DFT (r2SCAN) gives MgGeTe2 in R-3m, No. 166 (remark: without LO-TO splitting) a highest-frequency Γ mode without LO–TO splitting of 210 cm-1. optB88-vdW gives Hg3ZnSeTe3 in Pmm2 (remark: without LO-TO splitting) a highest-frequency Γ mode without LO–TO splitting of 175 cm-1. DFT-PBEsol predicts that La6Cu3Ni in Amm2, No. 38 (uniaxial strain ε = -0.5% along [010]) (remark: without LO-TO splitting) has a highest-frequency Γ mode without LO–TO splitting of 127 cm-1. DFT (r2SCAN) gives CaZrF6 in C2/m, No. 12 (remark: without LO-TO splitting) a highest-frequency Γ mode without LO–TO splitting of 629 cm-1. In the lab, CaZrF6 (Fm-3m) shows a highest zone-centre phonon of 637 cm⁻¹ (powder, 295 K, micro-Raman). rev-vdW-DF2 predicts that BaScAgS2Se in Cmcm (remark: without LO-TO splitting) has a highest-frequency Γ mode without LO–TO splitting of 300 cm-1. DFT (LDA) gives SrHfPt2 in P4/mmm, No. 123 (remark: without LO-TO splitting) a highest-frequency Γ mode without LO–TO splitting of 166 cm-1. HSE06+D3(BJ) predicts that InAlGa2TeSe3 in Cm (+0.8% biaxial strain in the (100) plane) (remark: without LO-TO splitting) has a highest-frequency Γ mode without LO–TO splitting of 387 cm-1. PET-MAD-S 1.6 (machine-learned potential) gives PbCd4S3Se2 in C2/m, No. 12 (remark: without LO-TO splitting) a highest-frequency Γ mode without LO–TO splitting of 242 cm-1. DFT (r2SCAN) gives TlPbGaBr6 in P3, No. 143 (remark: without LO-TO splitting) a highest-frequency Γ mode without LO–TO splitting of 185 cm-1. hybrid DFT (HSE06) predicts that La2Pd2GeAs in P-6m2, No. 187 (remark: without LO-TO splitting) has a highest-frequency Γ mode without LO–TO splitting of 209 cm-1. DFT-PBEsol predicts that HfGe2 in Cmcm (-1% uniaxial strain along [001]) (remark: without LO-TO splitting) has a highest-frequency Γ mode without LO–TO splitting of 245 cm-1. DFT (r2SCAN) predicts that V2MoN3 in R32, No. 155 (remark: without LO-TO splitting) has a highest-frequency Γ mode without LO–TO splitting of 647 cm-1. rVV10 gives Sr2CdI6 in P-31m, No. 162 (under 4.5 GPa pressure) (remark: without LO-TO splitting) a highest-frequency Γ mode without LO–TO splitting of 170 cm-1. DFT (r2SCAN) predicts that Co4N in Pm-3m (+2% uniaxial strain along [111]) (remark: without LO-TO splitting) has a highest-frequency Γ mode without LO–TO splitting of 669 cm-1. hybrid DFT (HSE06) gives Heusler MnFe2Si ((110) plane strained biaxially by +1.6%) (remark: doubtful; without LO-TO splitting) a highest-frequency Γ mode without LO–TO splitting of 334 cm-1. DFT-PBEsol gives AuGaSe2 in P42/m, No. 84 ((110) plane strained biaxially by +1%) (remark: without LO-TO splitting) a highest-frequency Γ mode without LO–TO splitting of 277 cm-1. rVV10 gives CaN2Cl2 in C2/m, No. 12 (biaxially strained by +2.4% in the (001) plane, cell otherwise fixed) (remark: without LO-TO splitting) a highest-frequency Γ mode without LO–TO splitting of 2313 cm-1. HSE03 gives MgYAlGe2 in P3m1 (remark: without LO-TO splitting) a highest-frequency Γ mode without LO–TO splitting of 300 cm-1. DFT (r2SCAN) gives In2B3As3Sb2 in Imm2 (at 16 GPa) (remark: doubtful: the k-mesh, or the interpolation on it, may be too coarse; without LO-TO splitting) a highest-frequency Γ mode without LO–TO splitting of 746 cm-1. DFT-PBEsol gives HfNH in F-43m (remark: without LO-TO splitting) a highest-frequency Γ mode without LO–TO splitting of 1184 cm-1. MACE-MPA-0 (machine-learned potential) gives V6ZnAu in Pm-3 (remark: without LO-TO splitting) a highest-frequency Γ mode without LO–TO splitting of 185 cm-1. DFT-PBEsol gives Ta2GaC in R-3m, No. 166 (remark: without LO-TO splitting) a highest-frequency Γ mode without LO–TO splitting of 700 cm-1. PET-OMat-S (machine-learned potential) predicts that InGa3Sb2As2 in R3m (remark: without LO-TO splitting) has a highest-frequency Γ mode without LO–TO splitting of 239 cm-1. DFT (r2SCAN) gives Gd6TeO12 in R-3, No. 148 (remark: without LO-TO splitting) a highest-frequency Γ mode without LO–TO splitting of 685 cm-1. PET-OMAD-S (machine-learned potential) gives Ca2MgNBi in P4/mmm, No. 123 (remark: without LO-TO splitting) a highest-frequency Γ mode without LO–TO splitting of 454 cm-1. CHGNet 0.3.0 (machine-learned potential) gives Heusler ScCu2In (biaxially strained by +2% in the (001) plane, cell otherwise fixed) (remark: without LO-TO splitting) a highest-frequency Γ mode without LO–TO splitting of 142 cm-1. Stillinger-Weber (force field) gives Cd5ZnS4Te2 in P3m1, No. 156 (remark: without LO-TO splitting) a highest-frequency Γ mode without LO–TO splitting of 437 cm-1. vdW-DF-cx predicts that CaAu2In in P4/mmm, No. 123 (remark: without LO-TO splitting) has a highest-frequency Γ mode without LO–TO splitting of 204 cm-1. DFT-PBEsol predicts that Ru6ZnGaSn4 in P6/mmm (remark: without LO-TO splitting) has a highest-frequency Γ mode without LO–TO splitting of 288 cm-1. PET-OMAD-S+D3(BJ) (machine-learned potential) predicts that TiSiC2 in P63mc, No. 186 (remark: without LO-TO splitting) has a highest-frequency Γ mode without LO–TO splitting of 806 cm-1. PET-OMAD-S+D3(BJ) (machine-learned potential) gives ordered Cd0.6Hg0.4Se in R3m, No. 160 (remark: without LO-TO splitting) a highest-frequency Γ mode without LO–TO splitting of 199 cm-1. DFT-PBEsol gives BaAcGaO4 in I4mm, No. 107 (remark: without LO-TO splitting) a highest-frequency Γ mode without LO–TO splitting of 549 cm-1.